First-principles data

PBEsol gives NbSiC2 in R3m, no. 160 a volume of 12.1 A^3/atom. LDA predicts that B1 hafnium carbide has a D(E) averaged from about 0.2 eV below to about 0.2 eV above EF of 0.143 states/eV per atom. MS2 predicts that Ti3AlB in Pm-3m, no. 221 (-3.6% uniaxial strain along [110]) has a D(E) averaged from about 0.2 eV below to about 0.2 eV above EF of 0.566 states/eV per atom. MACE-MPA-0 (machine-learned potential) gives Ti4HgPbC2 in P-6m2, no. 187 a volume of 15.4 A^3/atom. PBEsol gives WCu9Al2 in P-3m1 (at 2.5 GPa) a volume of 12.0 A^3/atom. SevenNet-0 (machine-learned potential) predicts that KBaTi2O6 in P4/mmm (+2.4% biaxial strain in the (001) plane) has a volume of 13.2 A^3/atom. PBE predicts that NiCu in R-3m, no. 166 (on the lattice of IrCu) (remark: doubtful) has a D(E) averaged from about 0.2 eV below to about 0.2 eV above EF of 1.110 states/eV per atom and a spin polarisation of the electronic states near the Fermi level of -49.85 %. LDA predicts that copper gallium oxide in P3m1, no. 156 (remark: doubtful: it relaxed to a cell whose proportions differ from the given one's by over 8%) has a volume of 10.8 A^3/atom. In experiments on CuGaO2 (R-3m), the volume is 11.32 Å³/atom (diffraction). rSCAN predicts that RhCo2 in C2/m, no. 12 (remark: doubtful: it includes the strain energy of another functional's geometry) has an E_f of 0.03 eV/atom. PBE predicts that CaCdF4 in R-3m (+2.25% biaxial strain in the (10-10) plane) has a volume of 14.2 A^3/atom. PET-OMat-S (machine-learned potential) gives MnMoH in P3m1 a polycrystalline shear modulus in the Voigt-Reuss-Hill approximation of 65.77 GPa, a VRH-averaged elastic modulus E of 177.6 GPa, a ν (Hill average) of 0.350, a polycrystalline P-wave velocity of 5.703 km s⁻¹, a transverse sound velocity vt of the polycrystalline aggregate of 2.742 km s⁻¹ and a θD^el of 431.7 K. WC predicts that MnCoAgSn in F-43m, no. 216 (+1.6% uniaxial strain along [111], other dimensions held) has a net spin moment of 1.06 μB per atom.